DFT results

At the DFT (PBE) level, a nanosheet of HfSnZr2Te8 shows a theoretical band gap E$_{g}$ of 0.0 eV.
At the BLYP level, ordered Hf$_{0.25}$Ti$_{0.75}$ [P4/mmm] (+6.75% shear deformation between [110] and [001]) (remark: without LO-TO splitting) shows a highest-frequency Γ mode without LO–TO splitting of 211 1/cm.
According to SevenNet-l3i5 (machine-learned potential), NiPtGeSi [Pmn2$_{1}$] has a bulk modulus B$_{0}$ of 149 GPa.
At the DFT-LDA level, Sr$_{2}$AsF [P4/mmm] (-1% (001) biaxial strain) shows an energy relative to the unstrained structure of 2.526 meV per atom and an average in-plane stress (σ$_{xx}$ + σ$_{yy}$)/2 (tensile > 0) of -1.692 GPa.
According to PET-MAD-S 1.6 (machine-learned potential), Cu$_{3}$AsSe$_{2}$S$_{2}$ [Cmm2] has a lowest q = 0 optical phonon frequency ν$_{opt}$ (minus sign if imaginary) of -51.47 1/cm.
In experiments on ZrO2 (cubic, Fm-3m), the bulk modulus is 239 GPa (film, nanostructure, nanocrystalline, 5-10 nm grains, stabilizer-free, derived from indentation, nanoindentation). At the DFT-LDA level, cubic ZrO2 [Fm-3m] shows a bulk modulus B$_{0}$ of 270 GPa.
According to DFT (PBEsol), CsO$_{3}$Cl [P2$_{1}$/m] has a theoretical minimum direct energy gap of 5.499 eV.
At the DFT (PBEsol) level, Al$_{2}$Ga$_{2}$Sc$_{3}$LuO$_{12}$ [R3] (+1.2% uniaxial strain parallel to [0001]) (remark: doubtful: it includes the strain energy of another functional's geometry) shows an energy relative to the unstrained structure of 3.428 meV per atom.
At the DFT (PBE) level, Ga2AlAs2P [I-4m2] shows an atomic volume of 23 Å³ per atom.
At the DFT (r2SCAN) level, CuIr [Cmmm] shows an atomic volume of 13 Å³ per atom.
According to GFN1-xTB (tight binding), ordered Ge$_{0.125}$Si$_{0.875}$ [R3] (-3% (0001) biaxial strain) has a DOS near E$_{F}$ (about ±0.2 eV) of 0.168 states/eV per atom, an energy relative to the unstrained structure of 17.04 meV per atom and an average in-plane stress (σ$_{xx}$ + σ$_{yy}$)/2 (tensile > 0) of -4.555 GPa.
At the rev-vdW-DF2 level, Mn$_{3}$GeO$_{4}$ [Cm] shows a magnetic moment of 1.6 μB per atom.
According to PW91, Al$_{2}$RhNi [P4/mmm] has a formation energy from the elements of -0.9 eV atom⁻¹.
As measured, SnO (tetragonal, P4/nmm) has a density of 6.446 g/cm³ (273 K). At the r2SCAN+D3(BJ) level, SnO [Cmce] (started as Cmce) shows a lattice parameter along the a axis of 4.504 angstrom, a unit-cell edge length b of 5.198 angstrom, a c of 12.17 angstrom, a calculated density of 6.283 g/cm³, an average nearest-neighbor distance ⟨d$_{NN}$⟩ of 2.136 angstrom and a minimum nearest-neighbour distance for Sn of 2.136 angstrom.
In experiments on unstrained Pt3Ti (Pm-3m), the volume is 14.80 Å³/atom (diffraction). At the DFT (r2SCAN) level, L12 Pt$_{3}$Ti (+1.2% (001) biaxial strain) shows an atomic volume of 15 Å³ per atom.
According to DFT (PBEsol), ordered In$_{0.5}$Ga$_{0.5}$P$_{0.5}$Sb$_{0.5}$ [R3m] (-0.5% (0001) biaxial strain) has a lowest q = 0 optical phonon frequency ν$_{opt}$ (minus sign if imaginary) of 29.03 1/cm.
According to DFT (PBEsol), 3C-germanium carbide has an ε$_{∞}$ (isotropic average) of 7.955, a polarization-averaged long-wavelength refractive index of 2.821 and a birefringence (n$_{e}$ − n$_{o}$) of 0.000.
At the PW91 level, Mn6PbGeC2 [P4/mmm] shows a largest on-site spin moment of 2.212 μB.
According to Stillinger-Weber (force field), ordered Hg$_{0.5}$Zn$_{0.5}$Se$_{0.25}$Te$_{0.75}$ [Pm] (+2% biaxial strain in (001), no Poisson relaxation) has an energy relative to the unstrained structure of 8.375 meV per atom and an average in-plane stress (σ$_{xx}$ + σ$_{yy}$)/2 (tensile > 0) of 2.219 GPa.
In the lab, Pd (Fm-3m) shows a volume of 14.75 Å³/atom (diffraction). At the DFT (PBE) level, Pd (palladium) [I4/mmm] shows an atomic volume of 15 Å³ per atom.
According to DFT (PBE), LaAl2P [P6222] has a DOS near E$_{F}$ (about ±0.4 eV) of 0.597 states/eV per atom.
At the Stillinger-Weber (force field) level, ordered Zn$_{0.5}$Hg$_{0.5}$Te [P$\bar{4}$m2] shows an atomic volume of 31 Å³ per atom.
In the lab, unstrained LiBiO3 (Pccn) shows an optical gap of 1.8 eV (diffuse reflectance). At the WC level, LiBiO3 [R-3c] (on the lattice of LiNbO3) shows a theoretical minimum direct energy gap of 1.093 eV.
According to PET-OMAD-S (machine-learned potential), ordered Ge$_{0.75}$Sn$_{0.25}$ [P3m1] has an atomic volume of 26 Å³ per atom.